Computed values

Experimentally, YCu5 (P6/mmm) has a volume of 14.81 Å³/atom (diffraction). r²SCAN predicts that CaCu5-type YCu5 has a V/N of 14.5 A^3/atom.
r²SCAN predicts that CdBi2O [P2/m, No. 10] has a shear modulus of elasticity of 13 GPa and a Young's modulus of elasticity of 35 GPa.
r²SCAN gives the (211) face of Ba2MoO5 [P4mm, No. 99] a surface energy per unit area of 0.57 J m-2.
r2SCAN+rVV10 gives IrSi2 [Fm-3m, No. 225] a plasma frequency for light polarized along a of 6.57 eV, a Drude plasma frequency for E ∥ b of 6.57 eV, an unscreened plasma frequency along c of 6.57 eV and a plasma frequency maximized over polarization directions of 6.57 eV.
HSE06 predicts that orthorhombic CsMgH3 has a calculated minimum vertical gap between the valence and conduction bands of 4.02 eV.
r²SCAN gives Ba3SnTe4Br2 [Cmc2_1, No. 36] a net magnetic moment μ of 0.00 μB per atom.
r²SCAN gives Lu5Pb3Ge [C2/m, No. 12] a theoretical density of 10.96 g/cm³, an energy above the convex hull of competing phases of 2 meV per atom, a cohesive energy of 4.44 eV per atom and a density of states at the Fermi level of 0.32 per eV per atom.
Boltzmann equation in r2SCAN, with Mg's mass set to 209 gives MgPo [F-43m] (temperature: 300, mass of: Mg, mass: 209.0) a relative coherence contribution to the lattice thermal conductivity at 300 K (BTE, r2SCAN, one element's mass changed) of 1.09 %, a 4-phonon to total scattering rate ratio τ_4ph⁻¹/τ_tot⁻¹ for heat-carrying modes with one element's mass rescaled (phonon BTE, r2SCAN, 300 K) of 21.7 %, a phonon MFP at 50% κ_L accumulation at 300 K from the r2SCAN BTE with the atomic mass of one element modified of 145.4 nm, a r2SCAN phonon thermal conductivity in the a direction at 300 K from Boltzmann transport theory with one element's mass artificially altered of 4.93 W/(m·K), a r2SCAN lattice thermal conductivity κ_lat in the b direction at 300 K from the Boltzmann transport equation with one element's mass altered of 4.93 W/(m·K) and a c-axis lattice thermal conductivity at 300 K from the Boltzmann transport equation in r2SCAN with the atomic mass of one element altered of 4.93 W/(m·K).
HSE06 gives Zn4Ge3Se10 [I-42d, No. 122] a calculated minimum vertical gap between the valence and conduction bands of 2.40 eV.
HSE06 predicts that Ba4HfTi3O12 [I4mm, No. 107] has a calculated E_g^SOC of 3.63 eV, a theoretical density of 6.69 g/cm³ and an energy above the convex hull of competing phases of 8 meV per atom.
phonons alone in r2SCAN, at 300 K gives Pd3Au2Cd [Cmmm, No. 65] an electronic mean free path ℓ at T = 300 K calculated with r²SCAN of 49.8 nm.
r2SCAN+rVV10 predicts that TlGeAs [P-3m1, No. 164] has a V/N of 25.5 A^3/atom.